Calculated properties

ordered ZnS<sub>0.6</sub>Se<sub>0.4</sub> (Cm, monoclinic) by DFT-PBE => lattice parameter along the a axis 13.04 Å, lattice constant b 3.933 Å, c 9.637 Å, conventional unit cell angle β 119.5 °
CuO (P4<sub>2</sub>/mmc, tetragonal) by DFT-PBEsol => lattice parameter along the a axis 2.897 Å, c 5.103 Å, crystallographic density D<sub>x</sub> 6.167 g/cc, average nearest-neighbor distance 1.930 Å, smallest interatomic separation 1.930 Å; vs measured: CuO (C2/c): density = 6.4 g/cm³ (293 to 298 K)
WMo<sub>2</sub>Pt<sub>6</sub> (C2/m, monoclinic) by DFT-PBEsol => lattice parameter along the a axis 9.153 Å, lattice constant b 2.747 Å, c 11.41 Å
SnBiSbS<sub>4</sub>, two-dimensional (2D) nanosheet by DFT-PBE => lattice parameter along the a axis 4.020 Å, distance between the outermost atomic planes 9.979 Å
YCo<sub>2</sub>Ge<sub>2</sub> (I4/mmm, tetragonal) by DFT-PBEsol => lattice parameter along the a axis 3.899 Å, c 10.02 Å, crystallographic density D<sub>x</sub> 7.676 g/cc, average nearest-neighbor distance 2.450 Å, smallest interatomic separation 2.303 Å; vs measured: a = 3.97, c = 10.06 Å (ThCr2Si2-type tetragonal, 300 K, powder x-ray diffraction)
WFeCo2P2 (Pmn21) by DFT-PBEsol => lattice parameter along the a axis 3.609 Å, lattice constant b 5.684 Å, c 6.580 Å, crystallographic density D<sub>x</sub> 10.32 g/cc, average nearest-neighbor distance 2.219 Å, smallest interatomic separation 2.154 Å
monoclinic Nb<sub>6</sub>C<sub>5</sub> by DFT-PBEsol => lattice parameter along the a axis 5.442 Å, lattice constant b 9.404 Å, c 5.429 Å, crystallographic density D<sub>x</sub> 7.836 g/cc, average nearest-neighbor distance 2.132 Å, conventional unit cell angle β 109.6 °; vs measured: a = 5.447, b = 9.435, c = 5.447 Å (diffraction, on the paper's own axes)
V<sub>2</sub>MoO<sub>8</sub>, two-dimensional (2D) nanosheet by DFT-PBE => lattice parameter along the a axis 3.642 Å, lattice constant b 18.62 Å, distance between the outermost atomic planes 4.384 Å
Sn<sub>3</sub>S<sub>2</sub>Se<sub>4</sub>, two-dimensional (2D) nanosheet by DFT-PBEsol => lattice parameter along the a axis 6.496 Å, average nearest-neighbor distance 2.637 Å, distance between the outermost atomic planes 3.206 Å, average distance from Se to its 3 nearest neighbors 2.698 Å
HfMg (P-6m2, hexagonal) by DFT-PBE => lattice parameter along the a axis 3.042 Å, c 5.466 Å, crystallographic density D<sub>x</sub> 7.688 g/cc, average nearest-neighbor distance 3.042 Å, smallest interatomic separation 3.042 Å
BaTiTe<sub>3</sub> (P6<sub>3</sub>/mmc, hexagonal) by DFT-PBE => lattice parameter along the a axis 7.688 Å, c 6.355 Å, crystallographic density D<sub>x</sub> 5.799 g/cc, average nearest-neighbor distance 2.997 Å, average distance from Ba to its 12 nearest neighbors 3.840 Å
Hf2GeSiO8 (I-4m2) by DFT-PBE => lattice parameter along the a axis 6.674 Å, c 6.150 Å, crystallographic density D<sub>x</sub> 7.100 g/cc, average nearest-neighbor distance 1.772 Å, average distance from Ge to its 4 nearest neighbors 1.753 Å
Sr<sub>2</sub>Cu<sub>3</sub>O<sub>4</sub>Br<sub>2</sub> (I4/mmm, tetragonal) by DFT-PBEsol => lattice parameter along the a axis 5.446 Å, c 13.29 Å; vs measured: a = 5.489, c = 13.306 Å (diffraction)
ordered Sn<sub>0.25</sub>Si<sub>0.75</sub> (P-4m2, tetragonal), As<sub>Sn</sub> defect, 1 out of 8 by DFT-PBE => lattice parameter along the a axis 4.028 Å, c 5.784 Å, average distance from the dopant site to its 4 nearest neighbors 2.470 Å, relative variation of the volume per atom -1.703 %
Mn<sub>2</sub>Al<sub>2</sub>PbGe (P4mm, tetragonal) by DFT (LDA) => lattice parameter along the a axis 3.976 Å, c 5.941 Å
NiSe<sub>2</sub> (Pa-3, cubic), P<sub>Se</sub> defect, 1 out of 16 by DFT-PBEsol => lattice parameter along the a axis 5.810 Å, average distance from the dopant site to its 4 nearest neighbors 2.330 Å, relative variation of the volume per atom -1.078 %
zinc-blende ZnSe by DFT-PBEsol => lattice parameter along the a axis 5.638 Å, crystallographic density D<sub>x</sub> 5.350 g/cc, average nearest-neighbor distance 2.441 Å, average distance from Zn to its 4 nearest neighbors 2.441 Å; vs measured: a = 5.667 Å (cubic), density = 5.27 g/cm³ (300 K)
In2Ga2PSb3 (R3m), S substituting for Sb (next to 4 Ga), 8.33% S by DFT-PBEsol => lattice parameter along the a axis 4.344 Å, c 42.37 Å, average distance from the dopant site to its 4 nearest neighbors 2.537 Å, relative variation of the volume per atom -1.076 %
YSc<sub>4</sub>N<sub>5</sub> (R-3m, rhombohedral), O<sub>N</sub> defect (site 2 of 3), 1 out of 15 by DFT-PBEsol => lattice parameter along the a axis 3.213 Å, c 39.41 Å, average distance from the dopant site to its 6 nearest neighbors 2.298 Å, relative variation of the volume per atom -0.263 %
ordered SnSi<sub>1.5</sub>Ge<sub>1.5</sub>C (P1, triclinic), B<sub>C</sub> defect (next to 1 Si), 1 out of 6 by DFT-PBE => lattice parameter along the a axis 3.698 Å, lattice constant b 5.483 Å, c 10.06 Å, mean distance between the dopant and the closest atom 1.979 Å, relative variation of the volume per atom 0.536 %
orthorhombic tridymite (SiO<sub>2</sub>) (C222<sub>1</sub>, orthorhombic) by DFT-PBEsol => lattice parameter along the a axis 4.982 Å, lattice constant b 8.842 Å, c 8.311 Å, crystallographic density D<sub>x</sub> 2.180 g/cc, average nearest-neighbor distance 1.615 Å, smallest interatomic separation 1.610 Å; vs measured: a = 5.034, b = 8.755, c = 8.212 Å (diffraction, on the paper's own axes), density = 2.26 g/cm³ (α-tridymite, natural mineral)
ordered PbZr<sub>0.5</sub>Ti<sub>0.5</sub>O<sub>3</sub> (P4mm, tetragonal) by DFT-PBEsol => lattice parameter along the a axis 3.994 Å, c 8.411 Å
Ga<sub>2</sub>AlN<sub>3</sub> (P3m1, trigonal), As<sub>N</sub> defect (site 3 of 6), 1 out of 18 by DFT-PBE => lattice parameter along the a axis 3.237 Å, c 15.77 Å, average distance from the dopant site to its 4 nearest neighbors 2.314 Å, relative variation of the volume per atom 4.750 %
ordered HfMo<sub>0.5</sub>W<sub>0.5</sub>O<sub>5</sub> (Cm, monoclinic) by DFT-PBEsol => lattice parameter along the a axis 7.803 Å, lattice constant b 7.543 Å, c 7.073 Å